DFT results

According to DFT (LDA), Pb_Al in rhombohedral ordered In0.5Al0.5N [#160] (1 out of 7) (remark: doubtful: it includes the strain energy of another functional's geometry) has an energy of substitution of 4.45 eV.
At the MACE-MPA-0 (machine-learned potential) level, trigonal NbSi2C3(11-20) surface [#156] (4.7 Å thick) shows a surface energy γ of 2.01 J/m².
According to DFT (LDA), the (110) surface of Y2Sc2InN5 [I4/mmm] (4.7 Å film) has an ionization energy of 3.67 eV.
According to DFT (PBEsol), tetragonal MgCu(110) surface [#99] (4.4 Å thick) has a surface energy γ of 1.01 J/m².
At the DFT (PBEsol) level, the (001) surface of Ag [Fm-3m] (6.2 Å film) shows a mean density of states in a window of roughly ±0.2 eV centred on EF of 0.359 states/eV per atom.
As measured, MoTe2 (P63/mmc) has a smallest direct gap of 1.06 eV (roughly, as the A exciton's energy, at an unstated temperature, by spectroscopic ellipsometry, on exfoliated multilayer flakes). At the HSE06@PBE level, a two-dimensional structure of 2H-MoTe2 [#194] (2-layer slab) shows a calculated direct band gap of 1.464 eV.
At the DFT (PBEsol) level, neutral V_Ta (site 1 of 2) in orthorhombic ordered Ta0.75Nb0.25C [#65] (cell size N_atoms = 32) shows a mean density of states in a window of roughly ±0.4 eV centred on EF of 0.316 states/eV per atom.
According to BLYP, orthorhombic MnCoSi [#62] has a magnetic moment per atom of 1.07 Bohr magnetons per atom.
According to revPBE+D3, monoclinic ordered GaSe0.625S0.375 [#8] (remark: doubtful: it includes the strain energy of another functional's geometry) has a ΔHf of -0.69 eV atom⁻¹.
According to SevenNet-l3i5 (machine-learned potential), neutral P_As in tetragonal ordered AlP0.75As0.25 [#121] (biaxially strained by -0.5% in the (001) plane, supercell of 40 atoms, pure-element chemical potentials) has a defect formation enthalpy ΔHf of -0.29 eV.
According to DFT (LDA), neutral V_Te (site 3 of 3) in trigonal ordered W0.5Mo0.5S0.5Te1.5 [#156] (24-site supercell, all Δμ = 0 relative to the elemental phases) (remark: doubtful: it includes the strain energy of another functional's geometry) has a defect formation enthalpy ΔHf of 3.29 eV.
At the DFT (PBEsol) level, tetragonal Ni4MgMnSn2 [#123] shows a mean density of states in a window of roughly ±0.4 eV centred on EF of 0.586 states/eV per atom, a spin polarization near the Fermi level of -13.13 % and a highest spin moment of any atom of 3.502 μB.
At the DFT (PBEsol) level, the (110) surface of Ge [Ia-3] (9.8 Å film, hydrogen-capped) shows an electron affinity of 4.09 eV.
At the SevenNet-0 (machine-learned potential) level, SrCaPd2In [Cc] shows a bulk elastic modulus of 51 GPa.
At the PBE+D3(BJ) level, rhombohedral ordered AlTe0.5Se0.5 [#160] shows a unit cell dimension a of 3.901 Å and a c of 24.93 Å.
At the PBE+D2 level, neutral P_B (4-fold site) in trigonal B2NP [#156] (cell size N_atoms = 36) shows a total spin magnetic moment of the cell of 0.004 μB and a highest spin moment of any atom of 0.001 μB.